Compound & Symmetry & System & Method & Result & measured \\
\hline
Li2PtH6 & Fm-3m & - & HSE & computed least direct gap 5.64 eV & - \\
TiRuP & P-62m & - & GGA-PBEsol & resistivity at 300 K of a square wire 8 nm wide 110.9 μΩ cm & - \\
rhombohedral Pb$_3$GeS$_4$ & R3m, rhombohedral & - & a calculation of effective masses (r2SCAN on HSE06's structure, without spin-orbit coupling) & mean hole mass 0.32 mₑ; density-of-states mass of the electrons 0.20 mₑ; electron mass in the lightest direction 0.20 mₑ; electron mass in the heaviest direction 0.23 mₑ; electrons' distance to the next band at their edge 0.54 eV; density-of-states mass of the holes 0.31 mₑ & - \\
trigonal Ag$_2$WO$_4$ & P31m, trigonal & - & HSE & computed band gap 2.70 eV & Ag2WO4 (Fd-3m): band gap = 3.21 eV (powder, diffuse reflectance) \\
monoclinic CaGeS$_2$ & P2$_1$/m, monoclinic & - & r²SCAN & density 2.79 g/cm³; energy above competing phases 45 meV/atom; cohesive energy 4.33 eV/atom & - \\
trigonal BiSbCI$_2$ & P3m1, trigonal & - & r2SCAN+rVV10 & volume 27.6 Å³/atom & - \\
trigonal PdPtAgH & P3m1, trigonal & - & r2SCAN+rVV10 & density 13.81 g/cm³; energy above competing phases 86 meV/atom; cohesive energy 4.03 eV/atom; states at Fermi level 0.32 per eV per atom & - \\
Li7N2H & P-6m2 & - & r²SCAN & formation energy -0.39 eV/atom & - \\
triclinic SiP$_2$OF$_2$ & P1, triclinic & - & r2SCAN+rVV10 & net magnetic moment 0.00 μB/atom & - \\
RbGeCl2F & Cm & - & r2SCAN+rVV10 & lowest optical vibration at Γ 44 cm⁻¹; highest vibration at Γ, with the longitudinal shift 554 cm⁻¹; mean frequency of the polar vibrations 83 cm⁻¹ & - \\
tetragonal LiMo$_2$S$_4$ & I4$_1$22, tetragonal & - & r²SCAN & formation energy -0.84 eV/atom & - \\
rhombohedral YZnPO & R$\bar{3}$m, rhombohedral & - & r²SCAN & density 5.09 g/cm³; energy above competing phases -39 meV/atom; cohesive energy 5.04 eV/atom & - \\
monoclinic Pd$_2$TeCl$_2$ & C2/c, monoclinic & - & r2SCAN, of the electrons alone & refractive index 3.268; birefringence 1.047 & - \\
FeP4 & P21/c & - & r²SCAN & density 4.18 g/cm³; energy above competing phases 66 meV/atom; cohesive energy 3.93 eV/atom & FeP4 (monoclinic, P21/c): density = 4.133 g/cm³ \\
cubic Y$_4$SiAs$_3$ & Pm$\bar{3}$m, cubic & - & r²SCAN & resistivity at 300 K of a square wire 8 nm wide in r2SCAN 53.6 μΩ cm & - \\
tetragonal K$_4$SbTe$_7$ & P$\bar{4}$m2, tetragonal & - & r2SCAN+rVV10 & formation energy -0.62 eV/atom & - \\
orthorhombic Ti$_2$Ir$_2$AlB$_2$ & Cmmm, orthorhombic & - & GGA-PBE & formation energy -0.97 eV/atom & - \\
cubic RaSr$_2$Ca & Fm$\bar{3}$m, cubic & - & PBEsol with the coupling to phonons & Sommerfeld coefficient γ 8.55 mJ/(mol K²) & - \\
orthorhombic YThB$_2$N$_2$ & Amm2, orthorhombic & - & r²SCAN & volume 12.7 Å³/atom & - \\
TlPbF3 & R3c & - & HSE & computed least direct gap 4.89 eV & - \\
triclinic Ca$_2$CrN$_3$ & P$\bar{1}$, triclinic & - & r2SCAN+rVV10 & largest Brillouin figure n⁷p²/ρv 2227 10⁻⁹ m² s/kg; change of the mean refractive index with pressure 8.12 10⁻³ per GPa; largest stress-optic coefficient 30.79 per TPa; largest acousto-optic figure of merit for longitudinal sound 19.02 10⁻¹⁵ s³/kg & - \\
orthorhombic Y$_2$S$_3$ & Pnma, orthorhombic & - & r²SCAN & density 4.21 g/cm³; cohesive energy 5.81 eV/atom & Y2S3 (P21/m): cohesive energy = 5.91 eV per atom (heats of formation); Y2S3 (δ, P21/m): density = 3.87 g/cm³ \\
rhombohedral Zr$_3$Al$_2$C$_4$ & R$\bar{3}$m, rhombohedral & wavelength: 633, thickness: 10 & PBE, for the best-conducting or the mean polarisation & energy of the lowest plasmon for the best-conducting or the mean polarisation 19.46 eV & - \\
hexagonal HfAs & P6$_3$/mmc, hexagonal & - & r2SCAN with the coupling to phonons & Sommerfeld coefficient γ in r2SCAN 3.01 mJ/(mol K²) & - \\
tetragonal TlAgI$_2$ & I4/mcm, tetragonal & element: Tl & PBEsol, harmonic & frequency of the lowest optical phonon at the zone's centre by PBEsol (negative if imaginary) 20 cm⁻¹; highest phonon at Γ without the LO shift by PBEsol 137 cm⁻¹; lowest phonon among the waves that double the cell (negative if imaginary) by PBEsol 19 cm⁻¹; most imaginary phonon (negative, or 0 if there is none) by PBEsol 0 cm⁻¹; top of the phonon spectrum by PBEsol 137 cm⁻¹; mean phonon frequency by PBEsol 61 cm⁻¹ & - \\
HoRu2Si2 & I4/mmm & - & GGA-PBEsol & mean linear thermal expansion at 300 K in the full quasi-harmonic approximation by PBEsol 7.0 10⁻⁶/K; absolute value of the mean linear thermal expansion at 300 K by PBEsol 6.8 10⁻⁶/K & - \\
tetragonal Li$_2$SrMg$_5$P$_2$ & P4/nmm, tetragonal & - & r²SCAN & formation energy -0.53 eV/atom & - \\
orthorhombic Rb$_2$CdGe$_4$ & Imm2, orthorhombic & - & r2SCAN+rVV10 & static dielectric constant 9.7 & - \\
orthorhombic CaAlO(BO$_3$) & Ccc2, orthorhombic & - & r²SCAN & computed least direct gap 5.46 eV & - \\
monoclinic Li$_2$SeI$_6$ & C2/m, monoclinic & - & HSE & computed band gap 1.63 eV & - \\
AsBrHg$_2$ & Pmma & - & r2SCAN+D4 & holes' least distance to the next band, among the states near their edge 0.00 eV; hole mass in the lightest direction 0.17 mₑ; hole mass in the heaviest direction 12.67 mₑ; holes' distance to the next band at their edge 0.03 eV; mean mass of the heavier carrier 0.46 mₑ & - \\
monoclinic La$_2$SiO$_4$I$_2$ & P2$_1$/c, monoclinic & - & HSE & computed least direct gap 4.57 eV & - \\